Task: estimate the HSE result for Cu2Al2Te3S in C2.
Answer: magnetic moment 0.0 μB per atom

Task: estimate the HSE result for Rb₂TiO₃ (rubidium metatitanate) in Cmce.
Answer: calculated least direct gap 5.57 eV, calculated band gap with spin-orbit coupling 5.54 eV, density 3.64 g/cm³ and energy above competing phases -37 meV/atom

Q: What does r²SCAN give for Ca₄MgSn₃ in I4/mcm?
A: The bulk modulus is 40 GPa.

Experiment gives CrBr3 (rhombohedral layered, ambient-pressure phase, R-3) a bulk modulus of 23 GPa (300 K, high-pressure X-ray powder diffraction).
Task: estimate the r²SCAN+U+rVV10 result for CrBr₃ (chromium tribromide) in P6₃/mcm.
Answer: bulk modulus 15 GPa

As measured, LiNO3 (R-3c) has a formation enthalpy of -483.2 kJ/mol (hexagonal, 298 K).
Q: What does r²SCAN+rVV10 give for LiNO3 in R-3c?
A: The formation energy is -1.1 eV per atom.

Task: estimate the Kwant, on bands from HSE06 with spin-orbit coupling result for GaS2 in P-1.
Answer: peak forward tunnelling current -5.9 log₁₀ of A/cm², tunnelling resistance at zero bias 3.53 log₁₀ of Ω cm² and tunnelling current at a reverse bias of 0.3 V -0.3 log₁₀ of A/cm²

Q: What does r²SCAN give for hexagonal InGaO₃?
A: The lattice thermal conductivity in its best direction at 300 K by the Boltzmann equation in r2SCAN is 23.97 W/(m K) and the rise in the lattice thermal conductivity in r2SCAN at 300 K with one isotope of each element is 0.44 %.

Q: What does r²SCAN give for ZrNiIn in P6̄2m?
A: The resistivity times mean free path is 28.2 10⁻¹⁶ Ω m², the resistivity times mean free path, along the best axis is 9.9 10⁻¹⁶ Ω m², the resistivity times mean free path, along the worst axis is 360.2 10⁻¹⁶ Ω m² and the spin polarisation of the current, negative for the minority spin is 0.00 %.